Simulation summary

Within DFT-HSE06, a free-standing 2D crystal of yttrium monoiodide is found to have a computed bandgap energy of 0.00 eV.
Al3InP4 (space group P-43m) was studied in DFT-PBEsol, where its computed bandgap energy equals 1.67 eV.
Within HSE03, a sheet of InGaTe2 (space group P63mc) (3 layers) is found to have a computed bandgap energy of 0.91 eV.
Within DFT-PBE, a (11-20)-oriented ferroelectric lithium niobate surface (7.8 Å slab) is found to have a computed bandgap energy of 3.07 eV. As measured, bulk LiNbO3 (trigonal, R3c) has a band gap of 4.0 eV.
SnSSe (space group C2/m) was studied in PBE0@PBE, where its computed bandgap energy equals 2.08 eV. As measured, SnSSe (alloy, P-3m1) has a band gap of 1.59 eV (nanostructure, diffuse reflectance).
NaCrF4 (space group P2/m) was studied in DFT-r2SCAN, where its computed bandgap energy equals 2.63 eV.
A (001) slab of AuCu5 (film thickness ~13 Å, {111}-oriented with respect to the parent cubic axes) was studied in DFT-r2SCAN, where its computed bandgap energy equals 0.00 eV.
Within HSEsol, HfTiGe2O8 (space group I-4m2) is found to have a computed bandgap energy of 4.37 eV.
AgCuAl (space group Imm2) was studied in DFT-PBEsol, where its computed bandgap energy equals 0.00 eV.
Within DFT-HSE06, a (11-20) slab of In2PSb (~9 Å slab cut parallel to {110} of the cubic parent structure, with As occupying the outermost Sb sites) is found to have a computed bandgap energy of 1.40 eV.
a (100)-oriented TiSnO4 surface (space group I-4m2) (5.7 Å slab) was studied in DFT-PBE, where its computed bandgap energy equals 2.10 eV.
Within optB88-vdW, a (010)-oriented Zn3S2Se surface (space group Imm2) (17.3 Å slab) is found to have a computed bandgap energy of 1.83 eV.